- Co2PdFe4 (I4mm), +0.8% biaxial strain in the (110) plane: MACE-MPA-0 (machine-learned potential) volume 12 A^3/atom
- NbZrGe2 (P-6m2), pressure: 5 GPa: DFT (LDA) volume 18 A^3/atom
- palladium monotelluride (PdTe) (Fm-3m): HSEsol volume 21 A^3/atom; vs experimental value: PdTe (P63/mmc): volume = 21.17 Å³/atom (diffraction)
- ScCuTe2 (P-4m2): r2SCAN+D3(BJ) volume 29 A^3/atom
- Pd5VSi (P4/mmm): r2SCAN+D3(BJ)-ATM volume 15 A^3/atom
- Mo2PrSi2C (P4/mmm), under biaxial strain of -0.75% in the (001) plane: r2SCAN+rVV10 volume 16 A^3/atom; vs experimental value: unstrained Mo2PrSi2C (P4/mmm): volume = 16.01 Å³/atom (295 K, diffraction)
- Zr4WC4 (I4/m): vdW-DF-C09 volume 13 A^3/atom
- cubic perovskite lanthanum scandate: DFT (r2SCAN) volume 13 A^3/atom; vs experimental value: LaScO3 (Pnma): volume = 13.31 Å³/atom (diffraction)
- CoTiSi (Pnma), uniaxial strain ε = -2% along [100]: DFT (PBEsol) volume 13 A^3/atom
- WHfCSi (R3m): DFT (LDA) volume 14 A^3/atom
- NiCo3Lu2Si4 (Ibam), ordering with Ibam symmetry, 25% of pairs unlike: PET-OMat-S (machine-learned potential) volume 14 A^3/atom
- Ti4Ge3O (Cmmm): DFT (PBEsol) volume 15 A^3/atom
- carbon diselenide (CSe2) (P42/mnm), pressure: 6 GPa: rev-vdW-DF2 volume 21 A^3/atom
- MnPtCo2 (Pmmm): DFT (r2SCAN) (remark: not the ground state; doubtful: it relaxed to a cell whose proportions differ from the given one's by over 8%) volume 13 A^3/atom
- SnSi3C2Ge2 (Cm), pressure: 6 GPa: DFT (r2SCAN) volume 15 A^3/atom
- VRu3 (P63/mmc): PET-OMat-S (machine-learned potential) volume 14 A^3/atom
- AlPt2Ti (P4/mmm), under biaxial strain of -1% in the (001) plane: DFT (PBEsol) volume 14 A^3/atom
- Pb2V3TiGe2 (P3m1): DFT (r2SCAN) volume 19 A^3/atom
- C4H11NO2S (Pmn21): rVV10 (remark: doubtful: two programs disagree under rVV10) volume 8 A^3/atom; vs experimental value: volume = 8.89 Å³/atom (100 K, diffraction)
- LiNbO3-type MnTiO3, under biaxial strain of -2.4% in the (0001) plane: rigid-ion Morse (force field) volume 10 A^3/atom; vs experimental value: unstrained MnTiO3 (R-3): volume = 10.89 Å³/atom (diffraction)
- In2NiCu2Ag3 (R3m): DFT (LDA) volume 15 A^3/atom
- H8N2ClF (F-43m): DFT (r2SCAN) volume 8 A^3/atom
- RhSrBaH5 (Imm2), uniaxial strain ε = -2.4% along [100]: MS2 volume 15 A^3/atom
- MnPd4CuGa2 (P4/mmm): PET-OMat-S (machine-learned potential) volume 14 A^3/atom